Computed values

Compound  Symmetry  Case  Functional  Remark  Result  measured
ZrSSe  -  sheet  optB88-vdW  doubtful  E_vac − E_CBM 5.3 eV  -
Sb2As2Se3Te3  Pm  -  PBE+D3(BJ)  -  cell length a 11.47 Å; unit-cell parameter b 3.984 Å; c-axis length 12.08 Å; ρ 6.096 g/cm³; mean nearest-neighbour distance 2.677 Å; cell angle beta (conventional cell) 90.81 °  -
fluorite-type cobalt disilicide  -  under biaxial strain of +1.6% in the (001) plane  GFN1-xTB (tight binding)  -  strain energy Es 3.559 meV atom⁻¹; average in-plane normal stress (+ tensile, − compressive) 2.578 GPa  -
ordered PbS0.5Se0.5  R-3m  (0001) biaxial strain, ε∥ = +1.5%, ε⊥ = 0  GGA-PBEsol  without LO-TO splitting  highest phonon wavenumber at q = 0 (without LO–TO splitting) 181 cm⁻¹  -
AuTlSe2  I-4m2  +1% biaxial strain in the (001) plane, other dimensions held  optB88-vdW  -  theoretical Eg 0.0 eV  -
rutile tin dioxide  -  strained +3.6% in shear between [100] and [001]  GW (G₀W₀@PBE)  -  theoretical lowest direct bandgap 2.359 eV  unstrained SnO2 (rutile, P42/mnm): band gap = 3.8 eV (powder, UV-vis-NIR diffuse reflectance)
Sn2YKO6  P4/mmm  -  MACE-MPA-0 (machine-learned potential)  without LO-TO splitting  highest phonon wavenumber at q = 0 (without LO–TO splitting) 740 cm⁻¹  -
magnesium zirconate (MgZrO3)  P4mm  -  r2SCANh  -  theoretical lowest direct bandgap 3.766 eV  -
ordered HgSe0.8Te0.2  I-4m2  -1% [001] uniaxial strain  GGA-PBEsol  -  lowest zone-centre optic mode frequency (negative when imaginary) 15.14 cm⁻¹  -
SnHfSi2O8  P2  under biaxial strain of +2% in the (010) plane  r2SCAN meta-GGA  -  CBM effective mass 0.47 m0  -
CuAu-I ordered Ga0.5In0.5As  -  -  PET-OMat-S (machine-learned potential)  -  lowest zone-centre optic mode frequency (negative when imaginary) 52.15 cm⁻¹  -
GeSiO4  Cmmm  -  r2SCAN meta-GGA  -  CBM effective mass 0.36 m0  -